Calculated properties

When HfW2O8 (P-3m1) is calculated with r2SCAN+U, the formation energy per atom is -2.61 eV atom⁻¹. When the (10-11) surface of Pd7Te2 (R-3) is calculated with DFT (r2SCAN) (remark: on (10−11), next to Pd), the E_a(CH₄(g) dissociative adsorption, r2SCAN) is 0.68 eV, the DFT-r2SCAN reaction barrier for CH₄ dissociation from the adsorbed molecular precursor is 0.85 eV, the r2SCAN transition-state energy for CH₄ dissociation is 0.68 eV and the final-state energy for CH₄ dissociation onto adjacent sites (r2SCAN) is 0.44 eV. When Sc₂SiO₅ (Pnnm, orthorhombic) is calculated with hybrid DFT (HSE06), the computed E_gap is 6.46 eV. We ran hybrid DFT (HSE06) on ordered Li₄GeTe₀.₅Se₃.₅ (Pmn2₁, orthorhombic) and found that its computed SOC-corrected band gap is 2.58 eV. When BiInSe₃(0001) (P321, trigonal) is calculated with r2SCAN+rVV10, the ionization potential is 6.24 eV. We ran r2SCAN+rVV10 on CuInSe₂ (P2/m, monoclinic) and found that its computed E_gap is 0.29 eV. In experiments on CuInSe2 (phase not stated), the band gap is 1.04 eV (direct, p-type). We ran DD-RSH-CAM with spin-orbit coupling on LiGaS2 (Pna21) and found that its computed E_gap is 5.11 eV. As measured, LiGaS2 (Pna21) has a band gap of 4.15 eV (orthorhombic Pna21, single crystal, optical absorption). We ran r2SCAN+U on Sr4MgV3O13 (P21/m) and found that its volume is 14.7 Å3/atom. When Mg₂P₇Br (P3̄1m, trigonal) is calculated with DFT (r2SCAN), the formation energy per atom is -0.46 eV atom⁻¹. We ran DFT (r2SCAN) on Ba₃Ni₂O₆ (I4/mmm, tetragonal) and found that its density ρ is 6.32 g cm⁻³, its signed distance to the hull of all other phases (positive above) is 94 meV/atom, its cohesive energy (E_coh) is 5.00 eV atom⁻¹ and its density of states at the Fermi level is 0.35 per eV per atom. We ran DFT (r2SCAN) on MgBeS₂ (Pna2₁, orthorhombic) and found that its density ρ is 2.22 g cm⁻³, its signed distance to the hull of all other phases (positive above) is 55 meV/atom and its cohesive energy (E_coh) is 4.25 eV atom⁻¹. We ran DFT (r2SCAN) on Mg2Fe3Ni9P7 (P-6) and found that its net spin moment is 0.00 μ_B/atom. When VW₄Ge₂Si(210) (I4/mcm, tetragonal) is calculated with DFT-PBEsol, the surface energy is 2.42 J/m2. We ran hybrid DFT (HSE06) on Ga₂S₃ (Imm2, orthorhombic) and found that its N_v*K* for holes (HSE06) is 2.3, its smallest principal hole effective mass (HSE06) is 0.43 m₀, its largest eigenvalue of the HSE06 hole effective mass tensor is 4.43 m₀, its HSE06 minimum direct VB1–VB2 splitting near the VBM is 1.13 eV, its assured hole complexity factor calculated with the HSE06 hybrid functional is 2.3 and its assured hole density-of-states effective mass (HSE06) is 1.84 m₀. We ran r2SCANh on Sr₅Cu₁₂GeSi₆Se₂₄ (C2, monoclinic) and found that its computed E_gap is 2.00 eV. We ran the study of adsorption in HSE06+D4 (starting from r2SCAN's structures) on ordered In₀.₇₅Al₀.₂₅N(010) (Cm, monoclinic) (remark: at this coverage) and found that its ΔE_ads of H (HSE06-D4) is -0.92 eV. We ran DFT (r2SCAN) on La₂Ni₃Ge₅(121) (Ibam, orthorhombic) (nonmagnetic calculation) and found that its surface energy is 1.20 J/m2. When the (10-12) surface of Hf5Si3B (P63/mcm) is calculated with DFT (r2SCAN), the surface energy is 2.15 J/m2. When Hf₃GeSi₅(133) (Cmcm, orthorhombic) is calculated with DFT (r2SCAN), the surface energy is 1.51 J/m2. We ran r2SCAN+rVV10 on LiHgGaF₆ (P3̄1c, trigonal) and found that its shear modulus of elasticity is 24 GPa and its tensile modulus is 66 GPa. We ran r2SCAN+rVV10 on GaZrTe₃ (R3̄, rhombohedral) and found that its volume is 30.9 Å3/atom. When AlZrNbO₆ (P321, trigonal) is calculated with DFT (r2SCAN), the formation energy per atom is -3.27 eV atom⁻¹. When Rb₂MgZn₂Si₂H₁₂ (R3̄m, rhombohedral) is calculated with DFT (r2SCAN), the volume is 16.7 Å3/atom. When thiogallate-type CdAl₂S₄(100) is calculated with r2SCAN+rVV10, the ionization potential is 6.66 eV. When the (100) surface of Si2BC2P (Cmc21) is calculated with r2SCAN+rVV10, the surface energy is 2.60 J/m2. We ran a learned potential, harmonic, on a structure that the potential relaxed and DFT didn't on Y3AuO6 (Pbam) and found that its wavenumber of the lowest-lying q = 0 optical phonon computed with an ML potential (negative for an unstable mode) is 29 cm⁻¹, its highest zone-centre mode wavenumber from an ML force field neglecting LO/TO splitting is 735 cm⁻¹, its minimum phonon frequency over cell-doubling q-points with a machine-learned interatomic potential (negative values denote imaginary frequencies) is -81 cm⁻¹, its imaginary soft-mode frequency from an ML potential (most negative value, 0 if none) is -81 cm⁻¹ and its maximum phonon frequency (machine-learning potential) is 747 cm⁻¹. We ran DFT (r2SCAN) on Li2Ba3Cu2MgGe2SiS12 (P1) and found that its shear modulus of elasticity is 25 GPa and its tensile modulus is 63 GPa. We ran r2SCAN+rVV10 on NdRu2Si (Cmcm) (remark: 4f moments left out) and found that its net spin moment is 0.00 μ_B/atom. When Cs₂Cu₃Au₃S₄ (P3̄m1, trigonal) is calculated with r2SCAN+rVV10, the tensile modulus is 23 GPa. We ran DFT (r2SCAN) on Na₄RuIr₃Ge₄ (Pm, monoclinic) and found that its volume is 17.4 Å3/atom. We ran hybrid DFT (HSE06) on Cs₂UO₄ (Pnma, orthorhombic) and found that its computed E_gap is 3.91 eV. We ran hybrid DFT (HSE06) on TlBiO₃ (Pcca, orthorhombic) and found that its computed E_gap is 1.75 eV.